According to r2SCAN, ZrGaAl (Pmma, orthorhombic) has a cell volume per atom of 18 A^3/atom.

At the PBEsol level, Al5AsSb4 (R3m, rhombohedral) (-2.4% equibiaxial strain in (0001)) shows a lowest zone-center optical phonon frequency (negative if imaginary) of 35.99 cm-1, a directionally averaged lattice thermal conductivity κ_L at 300 K of 23.24 W m-1 K-1, a basal-plane (⊥ c) lattice thermal conductivity at T = 300 K of 24.46 W m-1 K-1 and an isotropic average of the lattice thermal conductivity tensor at 300 K in the absence of isotopic disorder of 23.57 W m-1 K-1.

At the PBEsol level, NaLiCdSnS3Se (P1, triclinic) shows a conduction-band effective mass of 0.22 mₑ.

At the r2SCAN level, MgZnO2 (C2/c, monoclinic) shows an E_f of -2.1 eV/atom.

According to PBEsol, Y3Au3Ag3Al2Ga (Imm2, orthorhombic) (+1.2% axial strain in the [001] direction) has a DOS within ~0.4 eV of E_F of 0.376 states/eV per atom, an elastic strain energy of 0.393 meV per atom and a uniaxial tensile stress (negative in compression) of 0.529 GPa.

At the r²SCAN+rVV10 level, MnCu (P4/mmm, tetragonal) shows a DOS within ~0.4 eV of E_F of 0.408 states/eV per atom and a maximum local spin moment of 3.852 Bohr magnetons.

At the r²SCAN+SOC level, Mg3La (I4/mmm) shows a cell volume per atom of 27 A^3/atom. As measured, Mg3La (Fm-3m) has a volume of 26.29 Å³/atom (diffraction).

According to BLYP, RhB (P-6m2) has a DOS within ~0.2 eV of E_F of 0.337 states/eV per atom and an average band velocity magnitude at E_F of 3.044 10⁵ m/s.

According to PBEsol, MgPt6Ag (Fm-3m, cubic) has a lowest zone-center optical phonon frequency (negative if imaginary) of 91.75 cm-1, a λ_e-ph of 0.374 and a conduction-electron mean free path at 300 K of 8.593 nm.

At the HSE03 level, SrMoF6 (C2/m, monoclinic) (-0.75% equibiaxial strain in (100)) shows a maximum local spin moment of 1.262 Bohr magnetons.

At the r2SCAN level, K2Al2SeS3 (P1) shows a highest Γ-point phonon frequency of the simulation cell of 526.7 cm-1 and a ΔH_mix relative to KAlS2 (C2) and KAlSe2 (C2) of -1.822 meV per atom.

According to GFN1-xTB (tight binding), GeSi3 (P3m1, trigonal) has a computed minimum vertical band gap of 0.731 eV.